Si4GeSn3 (space group Cmm2), +4.5% biaxial strain in the (001) plane; PET-MAD-S 1.6 (machine-learned potential); atomic volume 26.8 Å³ per atom
WVGeSi3 (space group Amm2); hybrid DFT (HSE06); atomic volume 13.4 Å³ per atom
Cl$_6$InScTl$_2$ (space group R3), +3% uniaxial strain along [1-100]; DFT (PBEsol); atomic volume 30.4 Å³ per atom
LaPdPt$_4$ (space group P$\bar{6}$m2); SG4; atomic volume 18.1 Å³ per atom
gray antimony (Sb), -0.5% biaxial strain in the (11-20) plane; r²SCAN+D3(BJ)-ATM; atomic volume 30.5 Å³ per atom [lab value: unstrained Sb (R-3m): volume 30.14 Å³/atom (diffraction)]
MgSSeZn (space group P1), -1.2% biaxial strain in the (001) plane; DFT (r2SCAN); atomic volume 21.9 Å³ per atom
RaPbSe2 (space group R-3m); SOGGA; atomic volume 32.8 Å³ per atom
ClFO$_6$S$_2$Sc$_2$ (space group Pm); DFT (r2SCAN); atomic volume 16.1 Å³ per atom
Mg2GeO4 (space group Fd-3m), -3% uniaxial strain along [001]; DFT (r2SCAN); atomic volume 9.9 Å³ per atom [lab value: unstrained Mg2GeO4 (Fd-3m): volume 10.01 Å³/atom (diffraction)]
AgGa$_2$Zr (space group P4/mmm); PET-OMAD-S (machine-learned potential); atomic volume 17.1 Å³ per atom
Sn2SiGe3 (space group Imm2); hybrid DFT (HSE06); atomic volume 26.2 Å³ per atom
Ba2SrO3 (space group Cmcm), at 4.5 GPa; rigid-ion Morse (force field); atomic volume 18.4 Å³ per atom
Sr2NiCu (space group R3m); DFT (PBEsol); atomic volume 28.8 Å³ per atom
Mo$_5$Ru$_3$ (space group P4/mmm); MACE-MPA-0 (machine-learned potential); atomic volume 15.0 Å³ per atom
O$_4$SiSr$_2$ (space group Fddd); PET-MAD-S 1.6 (machine-learned potential); atomic volume 15.1 Å³ per atom
AlAs$_3$Ga$_2$ (space group P$\bar{3}$m1); DFT (PBEsol); atomic volume 18.5 Å³ per atom
O$_4$Rb$_2$Te (space group I4/mmm); DFT (PBEsol); atomic volume 16.1 Å³ per atom
S (space group Cmcm); optB86b-vdW; atomic volume 23.6 Å³ per atom [lab value: S (Fddd): volume 25.76 Å³/atom (298 K, diffraction)]
NiCuAs2 (space group P-3m1); DFT (LDA); atomic volume 14.4 Å³ per atom
AuMg$_2$Zn$_3$ (space group R$\bar{3}$m); SCAN+rVV10; atomic volume 15.9 Å³ per atom
Sr3Hf3Sb2P4 (space group P-1); WC; atomic volume 24.1 Å³ per atom
Al$_2$GaMo$_3$Sb$_3$ (space group Fmm2); hybrid DFT (HSE06); atomic volume 16.9 Å³ per atom
α-B$_2$Mo (space group P6/mmm); vdW-DF3-opt1; atomic volume 8.7 Å³ per atom [lab value: volume 8.14 Å³/atom (diffraction)]
K$_2$SnSrTe$_4$ (space group I$\bar{4}$2m); SevenNet-0+D3(BJ) (machine-learned potential); atomic volume 33.9 Å³ per atom
Cu2CdSnS2Te2 (space group Fmm2); DFT (PBEsol); atomic volume 24.8 Å³ per atom
Co$_3$NiSi$_2$ (space group P$\bar{4}$m2); DFT (r2SCAN); atomic volume 11.9 Å³ per atom
AgSn (space group Pmma); vdW-DF3-opt1; atomic volume 21.4 Å³ per atom
Mo$_2$S$_8$TaW (space group P3m1); HSE06+D3(BJ); atomic volume 17.0 Å³ per atom
InLiTe$_2$ (space group P$\bar{3}$m1), at 2 GPa; revTPSS; atomic volume 25.4 Å³ per atom
B20 PtAl (space group P213), +1.2% uniaxial strain along [111]; DFT (r2SCAN); atomic volume 14.6 Å³ per atom
ScZrGe2As2 (space group P4mm); PET-MAD-S 1.6 (machine-learned potential); atomic volume 19.2 Å³ per atom
HNa (space group P6$_3$/mmc); DFT (LDA); atomic volume 13.0 Å³ per atom [lab value: HNa (Fm-3m): volume 14.53 Å³/atom (diffraction)]